According to r2SCAN+rVV10 shifted to the HSE06 gap, NpO2Br2 [I4/mmm] has an ordinary refractive index at 589 nm of 2.46 and a n (E ∥ c, λ = 589 nm) of 3.58. According to r2SCAN meta-GGA, Y2Pt4Al3Sn [P-4m2] has a ρλ product along the least favorable axis of 68.0 ×10⁻¹⁶ Ω m². At the r2SCAN meta-GGA level, MgIn4Ga4 [I4/mmm] shows a reflectivity for light of wavelength 450 nm of 91 %, a reflectivity for light of wavelength 550 nm of 90 %, a reflectivity for light of wavelength 633 nm of 90 % and a reflectivity for light of wavelength 650 nm of 90 %. At the HSE06 hybrid DFT level, K4Cu3(HAsO4)2(AsO4)2 [P2_1/c] shows a highest Cu on-site moment magnitude within atom-centered spheres of 0.77 Bohr magnetons. At the r2SCAN meta-GGA level, CaAg10Zn2 [Fmmm] shows an elastic stiffness C11 of 138 GPa, an elastic stiffness C12 of 67.1 GPa, an elastic stiffness C13 of 60.6 GPa, an elastic stiffness C22 of 119 GPa, an elastic stiffness C23 of 85.0 GPa and an elastic stiffness C33 of 120 GPa. According to r2SCAN+rVV10, VSiTe3 [P-1] has an electronic DOS at the Fermi energy of 0.31 per eV per atom. At the r2SCAN+rVV10 level, NbTe2 (niobium(IV) telluride) [P6_3/mmc] shows a ħω_p of 1.49 eV, a Fermi-surface rms average of vF of 2.77 ×10⁵ m/s, an interconnect figure of merit ρλ of 64.8 ×10⁻¹⁶ Ω m², a ħω_p,min of 0.97 eV, a largest intraband plasma frequency of 1.69 eV and a resistivity–mean free path product along the best axis of 51.5 ×10⁻¹⁶ Ω m². At the r2SCAN meta-GGA level, Pd4GaSn [Pnma] shows a mean atomic volume of 16.0 Å³ per atom. According to r2SCAN+U, Ni3TeO8 [P2] has a Vzz at the Te nucleus of -2.05 ×10²¹ V/m² and a quadrupole asymmetry parameter for tellurium of 0.77. According to r2SCAN+rVV10, CsBe2SbCl8 [R-3] has a hull distance of 47 meV per atom, an E_coh of 3.42 eV per atom, a density of 3.06 g cm⁻³ and an energy of formation including the spin-orbit interaction of -1.600 eV per atom. According to r2SCAN + SOC, ordered Rb2Ge0.5Si0.5S3 [Cm] has a valence-band spin splitting of 0.00 meV and a spin splitting ΔCB of 0.00 meV. At the r2SCAN meta-GGA level, Mg8RhGe2 [C2/m] shows an avg. Bader charge (Mg) of 1.45 e, an avg. Bader charge (Rh) of -5.26 e and an avg. Bader charge (Ge) of -3.16 e. Experimentally, LaZn3P3 (P63/mmc) has a band gap of 0.4 eV (hexagonal ScAl3C3-type, powder, UV-Vis diffuse reflectance). According to HSE06 hybrid DFT, LaZn3P3 [P6_3/mmc] has a computed band-gap energy of 0.64 eV. According to r2SCAN meta-GGA, Na2Pd(NO3)4 [P2_1/c] has a hull distance of 0.0 meV per atom, an E_coh of 3.82 eV per atom and a density of 2.68 g cm⁻³. At the r2SCAN meta-GGA level, PdCrSnO6 [P42nm] shows a conduction-band density-of-states effective mass of 14 m_e, an effective DOS Nc (T = 300 K) of 1.3e+21 per cm³, an E(next same-spin CB) − E(lowest CB) of 0.00 eV, a hole mass of 11 m_e, a hole density-of-states effective mass of 15 m_e and a 300 K effective density of valence-band states NV of 1.4e+21 per cm³. According to r2SCAN meta-GGA, Hf2MnRu [P4/mmm] has an interband part of Im ε(ω) at a photon energy of 0.5 eV of 44, an interband part of Im ε(ω) at a photon energy of 0.75 eV of 39, an interband part of Im ε(ω) at a photon energy of 1 eV of 25, an interband part of Im ε(ω) at a photon energy of 1.25 eV of 23, an interband part of Im ε(ω) at a photon energy of 1.5 eV of 18 and an interband part of Im ε(ω) at a photon energy of 2 eV of 16. According to r2SCAN meta-GGA, MgNb2O6 (magnesium metaniobate) [Pbcn] has a mh* along c of 3.0 m_e, a b-axis hole mass mh,b of 4.8 m_e and a hole effective mass along [100] of 6.5 m_e. At the r2SCAN meta-GGA level, WNi2Rh [Pnma] shows a colour parameter L* of 83, a CIELAB red-green coordinate a* of 0.00, a CIELAB b* of -2 and a CIELAB chroma C* of 2. At the r2SCAN+rVV10 level, NaPbBiO3 [P2_1/m] shows an electron mass parallel to the b-axis of 0.41 m_e, a me* (7° from [100]) of 1.1 m_e and an electron effective mass at 7° from the normal to the ab plane of 2.6 m_e. At the r2SCAN meta-GGA level, Pd4Al3Ge [R3] shows a mean Pd Bader volume of 20.4 Å³, a mean Al Bader volume of 6.8 Å³ and a mean Ge Bader volume of 14.5 Å³. According to r2SCAN meta-GGA, Zr3Pd4Ga4 [Immm] has a mean Zr Bader volume of 14.7 Å³, a mean Pd Bader volume of 20.0 Å³ and a mean Ga Bader volume of 15.7 Å³. At the r2SCAN meta-GGA level, Pt5Zn6 [Immm] shows a shear modulus μ of 42.1 GPa, a Young's modulus of 116 GPa, a ν of 0.38, a density of 13.9 g cm⁻³, a bulk modulus of elasticity of 161 GPa and a universal anisotropic index of 5.8. According to r2SCAN meta-GGA, W2Ir3B5 [Imm2] has a ρλ product along the least favorable axis of 20.2 ×10⁻¹⁶ Ω m². According to r2SCAN meta-GGA, ScTiPd4Al2 [P4/mmm] has a ρλ product along the least favorable axis of 13.9 ×10⁻¹⁶ Ω m². According to r2SCAN meta-GGA, La4In2S [C2/m] has a magnitude of the S quadrupole coupling constant of 0.887 MHz and a highest pure quadrupole resonance frequency of sulfur of 0.447 MHz. At the r2SCAN meta-GGA level, ScNpMoO6 [P4_2nm] shows a 300 K effective density of valence-band states NV of 1.3e+21 per cm³, an energy offset ΔE to the next same-spin valence band of 0.00 eV and an energy distance to the opposite-spin VBM of 1.91 eV. According to r2SCAN meta-GGA, Mg3GaSn2 [C2/c] has a partial DOS of Ga 4s states at EF per eV and Ga atom of 0.11, a partial DOS of Ga 4p states at EF per eV and Ga atom of 0.45, a partial DOS of Sn 5s states at EF per eV and Sn atom of 0.073 and a partial DOS of Sn 5p states at EF per eV and Sn atom of 0.48. At the r2SCAN+rVV10 level, anti-K2NiF4-type Ca4Bi2O shows a conduction-band density-of-states effective mass of 0.32 m_e, an effective DOS Nc (T = 300 K) of 4.6e+18 per cm³, an E_CB2 − E_CB1 of 0.38 eV, a hole mass of 0.36 m_e, a hole density-of-states effective mass of 0.68 m_e and a 300 K effective density of valence-band states NV of 1.4e+19 per cm³. According to r2SCAN+U, Ba10Y5Cu15O32 [P-1] has a mean atomic volume of 14.2 Å³ per atom. According to r2SCAN meta-GGA, MnNi3 [Pmmm] has a ħω_p of 5.84 eV, a Fermi-surface rms average of vF of 4.69 ×10⁵ m/s, an interconnect figure of merit ρλ of 8.52 ×10⁻¹⁶ Ω m², a ħω_p,min of 5.43 eV, a largest intraband plasma frequency of 6.56 eV and a resistivity–mean free path product along the best axis of 5.75 ×10⁻¹⁶ Ω m². According to r2SCAN meta-GGA, MnCoRh2 [P4/mmm] has a Mn magnetic moment of 3.89 Bohr magnetons, a Co magnetic moment of 2.41 Bohr magnetons and a Rh magnetic moment of 0.98 Bohr magnetons. According to r2SCAN meta-GGA, Sc5As2Te2 [Cmce] has a partial DOS of Sc 3d states at EF per eV and Sc atom of 0.74, a partial DOS of As 4s states at EF per eV and As atom of 0.009, a partial DOS of As 4p states at EF per eV and As atom of 0.061, a partial DOS of Te 5s states at EF per eV and Te atom of 0.003 and a partial DOS of Te 5p states at EF per eV and Te atom of 0.041.